Computed values

With r2SCAN+rVV10, we obtain for a (10-10) slab of NiAl (R-3m) (d_slab = 5.5 Å) an E_vac − E_F of 4.46 eV. In the lab, NiAl (CsCl structure (B2), Pm-3m) shows a work function of 4.81 eV ((110) face, photoemission low-energy cutoff). With GGA-PBE, we obtain for a sheet of NbWSe4 (Pmmn) (2 layers) an E_vac − E_F of 5.44 eV. With DFT-LDA, we obtain for a (111) slab of L12 Ni₃Fe (d_slab = 4.0 Å) an E_vac − E_F of 5.14 eV. With GGA-PBEsol, we obtain for a (11-20) slab of NiPt (R-3m) (d_slab = 9.4 Å) an E_vac − E_F of 4.96 eV. With GGA-PBE, we obtain for a (111) slab of CaF2-type NiSi₂ (d_slab = 12.4 Å) an E_vac − E_F of 4.50 eV. As measured, NiSi2 (Fm-3m) has a work function of 5.03 eV. With r2SCAN+rVV10, we obtain for a (10-10) slab of MoAl₅ (P6₃22) (d_slab = 8.5 Å) an E_vac − E_F of 4.21 eV. With revPBE, we obtain for a (010) slab of PtPdSi₂ (Pmc2₁) (d_slab = 12.2 Å) an E_vac − E_F of 4.70 eV. With GGA-PBEsol, we obtain for a (110) slab of tetragonal WSi₂ (d_slab = 9.1 Å) an E_vac − E_F of 4.43 eV. Experimentally, WSi2 (I4/mmm) has a work function of 4.62 eV. Calculations on the (010) surface of AgAl3 (R-3m) (4.3 Å film) with GGA-PBEsol yield an E_vac − E_F of 4.45 eV. Calculations on a (001) slab of WMo₂Ge₄Si₂ (C2/m) (d_slab = 6.2 Å) with GGA-PBE yield an E_vac − E_F of 4.42 eV. Calculations on a (001) slab of Al (d_slab = 16.1 Å) with SCAN yield an E_vac − E_F of 4.33 eV. In the lab, it shows a work function of 4.41 eV (fcc, (001) face). With GGA-PBE, we obtain for the (001) surface of PtCo2Si6 (Immm) (11.4 Å film) an E_vac − E_F of 4.89 eV.